Crystal & Symmetry & System & Theory & Remark & Result & lab value \\
\hline
Nb$_{2}$WO$_{8}$ & #8 & - & GGA-PBEsol & - & theoretical band gap 1.71 eV & - \\
MgLa2Y & P4mm & - & GGA-PBEsol & without LO-TO splitting & highest zone-center phonon frequency 204 cm⁻¹ & - \\
Al$_{8}$NP$_{7}$ & #115 & under 1.5 GPa pressure & r²SCAN & without LO-TO splitting & highest zone-center phonon frequency 556 cm⁻¹ & - \\
BaCaAu$_{4}$Si$_{4}$ & #65 & - & r²SCAN & - & density 8.900 g/cm³; mean distance to the nearest neighbour 2.653 Å; lattice constant a 6.285 Å; lattice constant b 10.10 Å; lattice constant c 6.332 Å; mean distance from Ca to its 16 nearest neighbours 3.356 Å & - \\
hexagonal vanadium diboride & - & - & GGA-PBEsol & - & volume 7.7 Å³ per atom & volume 7.93 Å³/atom (295 K, diffraction) \\
SrIn$_{2}$P$_{2}$ & #166 & - & DFT-LDA & doubtful: the gap is so narrow that the bands may be inverted & mean electron effective mass 0.05 electron masses & - \\
YAlN$_{2}$ & #156 & - & PBE0 & - & theoretical smallest direct gap 4.346 eV & - \\
BaCaMo$_{2}$O$_{8}$ & #82 & - & DFT-LDA & doubtful & hole mass (harmonic mean over directions) 2.340 m_e & - \\
Co$_{4}$AlIn$_{2}$Ge & #47 & (001) biaxial strain, ε = +4.5% & r²SCAN & - & longest distance from Co to its first shell of neighbours 3.137 Å; strain normal to the (001) plane -3.313 % & - \\
La$_{2}$InAl & #225 & - & WC & - & density of states within about 0.2 eV of the Fermi level 0.529 states/eV per atom; mean Fermi velocity 3.821 10⁵ m/s & - \\
SrSiN$_{2}$ & #122 & - & PET-MAD-S 1.6 (machine-learned potential) & - & shear modulus (Hill average) 72.55 GPa; Young's modulus (Hill average) 185.8 GPa; elastic constant C11 312.0 GPa; elastic constant C12 64.31 GPa; elastic constant C13 106.6 GPa; elastic constant C33 149.5 GPa & - \\
La$_{2}$PtSi$_{3}$ & #5 & - & MACE-MPA-0 (machine-learned potential) & - & highest zone-centre vibration of the computed cell 371.7 cm⁻¹ & - \\
MgLaScCd & #216 & uniaxially strained by +2% along [100] & r²SCAN+D3(BJ) & - & density of states within about 0.2 eV of the Fermi level 1.110 states/eV per atom; mean Fermi velocity 2.559 10⁵ m/s; energy relative to the unstrained cell 1.806 meV/atom; uniaxial stress, positive in tension 1.209 GPa & - \\
PdNi$_{2}$AgIn$_{2}$ & #65 & - & r²SCAN & - & theoretical band gap 0.00 eV & - \\
Y$_{3}$Ru$_{2}$In & #123 & (110) biaxial strain, ε = -2% & SevenNet-l3i5 (machine-learned potential) & - & lowest optical phonon at the zone centre (negative if imaginary) 44.77 cm⁻¹ & - \\
PNS & #24 & - & GGA-PBEsol & - & lowest optical phonon at the zone centre (negative if imaginary) 101.6 cm⁻¹; mean electronic relative permittivity 5.279; long-wavelength refractive index (mean over directions) 2.297 & - \\
Mg4TeSe3 & Pm-3m & - & PBEsol+D3(BJ)-ATM & without LO-TO splitting & highest zone-center phonon frequency 295 cm⁻¹ & - \\
Mo$_{4}$W$_{5}$ & #164 & - & HISS+SOC & - & density of states within about 0.2 eV of the Fermi level 0.283 states/eV per atom & - \\
ScYN$_{2}$ & #99 & - & M06-SX & - & theoretical band gap 1.26 eV & - \\
In$_{3}$GaTeSeS$_{2}$ & #6 & - & GGA-PBEsol & doubtful: it relaxed to a cell whose proportions differ from the given one's by over 8% & mean electronic relative permittivity 14.00; long-wavelength refractive index (mean over directions) 3.742 & - \\
Rb$_{2}$AgInBr$_{4}$ & #10 & - & HSE & - & theoretical smallest direct gap 3.585 eV & - \\
Zn$_{2}$GaAl & #12 & - & HSE03 & without LO-TO splitting & highest zone-center phonon frequency 247 cm⁻¹ & - \\
HfNbSn & #42 & - & r²SCAN & - & density of states within about 0.4 eV of the Fermi level 0.773 states/eV per atom; highest zone-centre vibration of the computed cell 205.0 cm⁻¹; energy of mixing from Nb2Sn and Hf2Sn in the I4/mmm structure 16.61 meV/atom & - \\
TaV$_{2}$MoO$_{6}$ & #146 & - & optB88-vdW+U & doubtful: the run may have ended in a false, metastable or unconverged electronic or spin state & largest spin moment on one atom 2.457 μB & - \\
Ti$_{3}$Pt & #223 & - & SCAN+rVV10 & - & formation energy -0.87 eV per atom & - \\
AgTlSnCl3F3 & P1 & - & GGA-PBEsol & - & mean electronic relative permittivity 3.072; long-wavelength refractive index (mean over directions) 1.753 & - \\
TiIrPt & #194 & - & PET-OMAD-S (machine-learned potential) & - & elastic constant C44 77.67 GPa; Poisson's ratio (Hill average) 0.331; longitudinal speed of sound in a polycrystal 4.813 km/s; transverse speed of sound in a polycrystal 2.419 km/s; elastic Debye temperature 330.1 K & - \\
BaTiO$_{3}$ (barium titanate) & #148 & - & GGA-PBEsol & - & highest zone-centre vibration of the computed cell 681.4 cm⁻¹ & - \\
TaNb$_{4}$ & #139 & - & rev-vdW-DF2 & - & density of states within about 0.2 eV of the Fermi level 1.479 states/eV per atom & - \\
MgIn2O4 & R3m & - & HSE & - & theoretical smallest direct gap 2.896 eV & - \\
InGa$_{2}$BAs$_{4}$ & #8 & - & PET-OMat-S (machine-learned potential) & - & elastic Debye temperature 314.7 K & - \\
Cl$_6$CsNa$_2$Rh & R$\bar{3}$, #148 & - & DFT-LDA & doubtful: it includes the strain energy of another functional's geometry & formation energy -1.55 eV per atom & - \\